Calculated properties

Compound	Space group	System	Method	Remark	top zone-centre optical mode [1/cm]	measured
Ti	P6/mmm, hexagonal	+2.4% axial strain along [1-100] at fixed cross-section	PBEsol	without LO-TO splitting	220	-
cubic TiS2	Fd-3m, cubic	ε_biax = -2.25% in the (110) plane	GFN1-xTB (tight binding)	without LO-TO splitting	346	-
Mg3ZnSeTe3	R3m, rhombohedral	-	PBEsol	without LO-TO splitting	304	-
Au2CdSnSeTe3	Cm, monoclinic	-	r2SCAN	without LO-TO splitting	194	-
MgSc2Zn	Fm-3m	-	SevenNet-l3i5 (machine-learned potential)	without LO-TO splitting	225	-
Fr2AuCl5	P4/mmm	-	HSE06	doubtful: it relaxed to a cell whose proportions differ from the given one's by over 8%; without LO-TO splitting	332	-
La2NiSn3	Pmm2, orthorhombic	-	PET-OMat-S (machine-learned potential)	without LO-TO splitting	250	-
BaMgAlSn2	I-4m2, tetragonal	shear strain of +2.25% between the [001] and [100] directions	LDA	without LO-TO splitting	249	-
Ga5P3As2	I-4m2	-	PBEsol	without LO-TO splitting	370	-
Ni2SnSb	R-3m	on the lattice of Au2SnSb	PBEsol	without LO-TO splitting	247	-
MgTlF3	Pm-3m	at 2 GPa	r2SCAN	without LO-TO splitting	415	-
Ti2MoAlN2	Imm2, orthorhombic	at 12 GPa	PET-MAD-S 1.6 (machine-learned potential)	without LO-TO splitting	728	-
orthorhombic ZnSiN2	Pna21, orthorhombic	shear strain of +3.6% between the [001] and [100] directions	r2SCAN	without LO-TO splitting	947	-
Sb3Se2	R-3m, rhombohedral	-	HSE06	without LO-TO splitting	188	-
1T-PdSe2	-	at 20 GPa	rev-vdW-DF2	without LO-TO splitting	261	PdSe2 (orthorhombic puckered pentagonal layered, Pbca) at ambient pressure: highest zone-centre phonon 271.5 cm⁻¹ (300 K, Raman)
La2InSn3Al4	Amm2, orthorhombic	constrained to the La2InGa3Al4 lattice	MACE-MPA-0 (machine-learned potential)	without LO-TO splitting	394	-
Sn3Pb5	P-43m	-	PET-OMat-S (machine-learned potential)	without LO-TO splitting	132	-
LaGe5	Immm, orthorhombic	-	HSE06	without LO-TO splitting	220	-
SnSc4S7	P-3m1	-	LDA	without LO-TO splitting	371	-
Li2MgHgN2	R3m, rhombohedral	-	PET-OMat-S (machine-learned potential)	without LO-TO splitting	518	-
Tl3Ga3S3Te2Se	P31m, trigonal	-	r²SCAN+D3(BJ)	without LO-TO splitting	265	-
Ga3Al2P2Sb3	R3m	-	r2SCAN	without LO-TO splitting	424	-
P	R-3m, rhombohedral	-	HSE06+D3	without LO-TO splitting	633	P (orthorhombic A17 black phosphorus, Cmce): highest zone-centre phonon 467 cm⁻¹ (Raman)
Y4Au3Li	P4/mmm	-	PET-OMat-S (machine-learned potential)	without LO-TO splitting	318	-